Computed values

Q: What does vdW-DF3-opt2 give for Cu2S4SnTl2 (Ibam, orthorhombic)?
A: The a-axis length is 5.296 Å, the length of lattice vector b is 11.382 Å and the unit-cell parameter c is 13.494 Å.
Experiment gives it a = 5.379, b = 11.268, c = 13.413 Å (175 K, diffraction, on the paper's own axes).

Q: What does HSEsol give for B2BaCuO5 (C2, monoclinic)?
A: The a-axis length is 6.416 Å, the length of lattice vector b is 9.083 Å, the unit-cell parameter c is 3.986 Å and the ∠(a, c) is 96.21 deg.
Experimentally, it has a = 6.485, b = 9.165, c = 3.971 Å (on the paper's own axes).

Q: What does PBEsol give for tetragonal CsPb2Br5 (I4/mcm)?
A: The a-axis length is 8.377 Å and the unit-cell parameter c is 15.257 Å.
In experiments on it, a = 8.476, c = 15.197 Å (powder XRD).

Task: estimate the BEEF-vdW result for hexagonal yttrium disilicide.
Answer: a-axis length 4.083 Å and unit-cell parameter c 3.951 Å
Experiment gives it a = 3.85, c = 4.14 Å (AlB2 type).

Task: estimate the LAK result for chromium(II) fluoride (CrF2) (P2_1/c, monoclinic).
Answer: a-axis length 3.590 Å, length of lattice vector b 4.704 Å, unit-cell parameter c 5.553 Å and ∠(a, c) 122.41 deg
Experimentally, CrF2 (P21/c) has a = 3.505 Å (diffraction cell quoted from ICSD 31827, on the paper's own axes).

Q: What does B3LYP give for CaC2-type barium carbide?
A: The a-axis length is 4.443 Å and the unit-cell parameter c is 7.261 Å.
When BaC2 (I4/mmm) is measured, a = 4.4, c = 7.06 Å (C11 type).

Task: estimate the BEEF-vdW result for hexagonal yttrium orthoaluminate.
Answer: a-axis length 3.483 Å and unit-cell parameter c 11.515 Å
Experimentally, it has a = 3.68, c = 10.52 Å ((1,0)-type).

Task: estimate the revTPSS result for PdZr (Cmcm, orthorhombic).
Answer: a-axis length 3.224 Å, length of lattice vector b 10.347 Å and unit-cell parameter c 4.446 Å

Q: What does vdW-DF3-opt2 give for PbBrF (P4/nmm)?
A: The a-axis length is 4.187 Å and the unit-cell parameter c is 7.571 Å.
When PbBrF (P4/nmm) is measured, a = 4.188, c = 7.605 Å (tetragonal).

Q: What does vdW-DF2 give for scacchite (manganese(II) chloride)?
A: The a-axis length is 3.783 Å and the unit-cell parameter c is 17.763 Å.
When MnCl2 (R-3m) is measured, a = 3.71 Å.

Task: estimate the LAK result for monoclinic copper germanium sulfide (Cc, monoclinic).
Answer: a-axis length 6.538 Å, length of lattice vector b 11.434 Å, unit-cell parameter c 6.554 Å and ∠(a, c) 108.89 deg
In the lab, Cu2GeS3 (Cc) shows a = 5.3 Å (on the paper's own axes).

Task: estimate the PBE+D3 result for β-silver telluride (P2_1/c, monoclinic).
Answer: a-axis length 7.933 Å, length of lattice vector b 4.399 Å, unit-cell parameter c 9.035 Å and ∠(a, c) 122.96 deg
In experiments on it, a = 8.162, b = 4.467, c = 8.973 Å (monoclinic beta phase, P21/c setting, on the paper's own axes).

Task: estimate the r2SCAN+D4 result for PbTe3Tl4 (I4/mcm, tetragonal).
Answer: a-axis length 8.912 Å and unit-cell parameter c 13.225 Å
When PbTe3Tl4 (I4/mcm) is measured, a = 8.84, c = 13.06 Å (tetragonal).

Task: estimate the LDA result for orthorhombic silicon phosphide.
Answer: a-axis length 3.487 Å, length of lattice vector b 20.342 Å and unit-cell parameter c 13.160 Å
Experiment gives it a = 3.526, b = 20.563, c = 13.666 Å (single crystal, 293 K, single-crystal X-ray diffraction, on the paper's own axes).

Q: What does r2SCANh give for cerium hexaboride (CeB6) (Pm-3m, cubic)?
A: The a-axis length is 4.132 Å.
Experimentally, CeB6 (Pm-3m) has a = 4.14 Å (CaB6 type (D21)).

Task: estimate the BLYP result for γ-indium monoselenide (remark: it relaxed far from the starting structure).
Answer: a-axis length 4.212 Å and unit-cell parameter c 42.017 Å
Measurements on it find a = 4.005, c = 24.96 Å (rhombohedral, X-ray diffraction).